{"compound": "CrB-type zirconium monosilicide", "system": "under uniaxial strain of +2.25% in the [100] direction", "experimental value": "unstrained ZrSi (Cmcm): volume 17.49 Å³/atom (diffraction)", "method": "HISS", "average volume per atom [Å³ per atom]": 17.5}
{"compound": "SC16 gallium arsenide", "system": "under uniaxial strain of -4.5% in the [111] direction", "experimental value": "unstrained GaAs (F-43m): volume 22.59 Å³/atom (diffraction)", "method": "PET-MAD-S 1.6 (machine-learned potential)", "average volume per atom [Å³ per atom]": 20.6}
{"compound": "PtTiSe2Te2", "space_group": "P3m1", "system": "under uniaxial strain of +3% in the [1-100] direction", "method": "r2SCAN+D3(BJ)", "cell length a [angstrom]": 3.859, "c [angstrom]": 11.68, "crystallographic density Dx [g/cm³]": 7.368, "average nearest-neighbor distance ⟨dNN⟩ [angstrom]": 2.610, "distance from titanium to the closest atom in its first coordination shell [angstrom]": 2.563, "first-shell Ti bond distance (max.) [angstrom]": 2.822}
{"compound": "In2Zr6N", "space_group": "P4/mmm", "system": "under uniaxial strain of +0.5% in the [110] direction", "method": "PET-OMat-S (machine-learned potential)", "average volume per atom [Å³ per atom]": 20.3}
{"compound": "xenon difluoride", "space_group": "I4/mmm", "system": "P = 2 GPa", "experimental value": "XeF2 (body-centered tetragonal, I4/mmm) at ambient pressure: a = 4.315, c = 6.995 Å; XeF2 (body-centred tetragonal, I4/mmm) at ambient pressure: density 4.32 g/cm³ (298 K)", "method": "HSE06+D3", "cell length a [angstrom]": 4.117, "c [angstrom]": 6.994, "crystallographic density Dx [g/cm³]": 4.742, "average nearest-neighbor distance ⟨dNN⟩ [angstrom]": 1.994, "distance from xenon to the closest atom in its first coordination shell [angstrom]": 1.994, "first-shell Xe bond distance (max.) [angstrom]": 1.994}
{"compound": "C10H24Cu2N4O8", "space_group": "P-1", "system": "P = 8 GPa", "experimental value": "C10H24Cu2N4O8 (P-1) at ambient pressure: volume 8.57 Å³/atom (123 K, diffraction)", "method": "r2SCAN+D3(BJ)", "remark": "not the ground state", "average volume per atom [Å³ per atom]": 6.7}
{"compound": "MoTa2O8", "space_group": "Cmm2", "system": "P = 15 GPa", "method": "optB88-vdW", "computed minimum direct band gap [eV]": 1.622}
{"compound": "ordered Mg0.375Hg0.625S", "space_group": "R3m", "method": "HSE06", "computed energy gap [eV]": 1.26}
{"compound": "MnP-type molybdenum monoarsenide", "system": "+2.25% [001]/[010] shear strain", "method": "rMS-RPBEl", "electronic DOS in a window of about ±0.2 eV centered on the Fermi energy [states/eV per atom]": 0.547}
{"compound": "Ti3Cu2In3", "space_group": "P-62m", "system": "+1.6% biaxial strain in the (0001) plane, other dimensions held", "method": "HSE06", "magnetic moment [μ_B/atom]": 0.12}
{"compound": "CdGa2Te4", "space_group": "P-42m", "system": "on the lattice of MgGa2Te4", "method": "HSE06+BSE", "median optical transition energy E_med [eV]": 3.814}
{"compound": "Co11Si5", "space_group": "Pm-3m", "method": "r²SCAN", "crystallographic density Dx [g/cm³]": 7.749, "average nearest-neighbor distance ⟨dNN⟩ [angstrom]": 2.379, "cell length a [angstrom]": 5.529, "mean distance d_avg of the 8 nearest atoms from the Co site [angstrom]": 2.397}
{"compound": "Ba3SrFe2O9", "space_group": "P-3m1", "method": "PBEsol", "vt (polycrystal) [km/s]": 3.043, "θD^el [K]": 421.4}
{"compound": "IrLiS2", "space_group": "P-3m1", "method": "LDA", "lowest optical-branch frequency at the BZ center (negative for an imaginary mode) [1/cm]": 171.8}
{"compound": "ordered Ta3Te1.5S0.5", "space_group": "Amm2", "system": "P = 6 GPa", "method": "r2SCAN+D3(BJ)", "average volume per atom [Å³ per atom]": 19.8}
{"compound": "TiSn2Ge3Se12", "space_group": "P1", "system": "lattice parameters set to Sn2SiGe3Se12 values", "method": "TPSSh", "computed energy gap [eV]": 1.61}
{"compound": "Al2Co4MoTa", "space_group": "P4/mmm", "method": "OFR2", "magnetic moment [μ_B/atom]": 0.62}
{"compound": "NbFeF6", "space_group": "Fm-3m", "system": "magnetic ordering: ferromagnetic", "method": "PBEsol", "incompressibility [GPa]": 84}
{"compound": "tricalcium aluminate", "space_group": "I4/mmm", "method": "MACE-MPA-0+D3(BJ) (machine-learned potential)", "remark": "without LO-TO splitting", "highest-frequency Γ mode without LO–TO splitting [1/cm]": 777}
{"compound": "MoRuGe", "space_group": "P-6m2", "method": "r²SCAN", "ΔEf [eV atom⁻¹]": -0.14}
{"compound": "NiNb2Ta8", "space_group": "C2/m", "method": "PET-OMat-S (machine-learned potential)", "lowest optical-branch frequency at the BZ center (negative for an imaginary mode) [1/cm]": 73.14}
{"compound": "GdY3Cu2O8", "space_group": "Amm2", "system": "-1% uniaxial strain along [010]", "method": "r²SCAN", "magnetic moment [μ_B/atom]": 0.50}
{"compound": "cubic perovskite barium ruthenate", "system": "P = 12 GPa", "experimental value": "BaRuO3 (R-3m) at ambient pressure: volume 13.78 Å³/atom (diffraction)", "method": "r²SCAN", "average volume per atom [Å³ per atom]": 12.3}
{"compound": "Na2CsCl3", "space_group": "P-3m1", "method": "r²SCAN", "θD^el [K]": 223.7}
{"compound": "Hf2NiRh", "space_group": "P4/mmm", "method": "PBEsol", "lowest optical-branch frequency at the BZ center (negative for an imaginary mode) [1/cm]": 79.95}
{"compound": "In5AgLa", "space_group": "P4/mmm", "system": "-1.5% (001) biaxial strain", "method": "r²SCAN", "strain energy [meV atom⁻¹]": 2.158, "mean in-plane stress (negative in compression) [GPa]": -1.024}
{"compound": "Au8Hf", "space_group": "I4/mmm", "method": "MACE-MPA-0 (machine-learned potential)", "incompressibility [GPa]": 132}
{"compound": "HgCdBeS3", "space_group": "Cm", "method": "HSE06", "ΔEf [eV atom⁻¹]": -0.65}
{"compound": "CuPt7", "space_group": "Fm-3m", "system": "under biaxial strain of +3% in the (001) plane, other dimensions fixed", "method": "HSE06", "electronic DOS in a window of about ±0.2 eV centered on the Fermi energy [states/eV per atom]": 0.725}
{"compound": "Cu2BeGeO4", "space_group": "I-4", "method": "r²SCAN", "computed energy gap [eV]": 0.00}
{"compound": "silica", "space_group": "P21", "experimental value": "SiO2 (amorphous): Debye temperature 495 K (from elastic constants, low-temperature limit)", "method": "PBEsol", "θD^el [K]": 448.1}
{"compound": "BaSrTl4O4", "space_group": "P2/m", "method": "rVV10", "average volume per atom [Å³ per atom]": 22.3}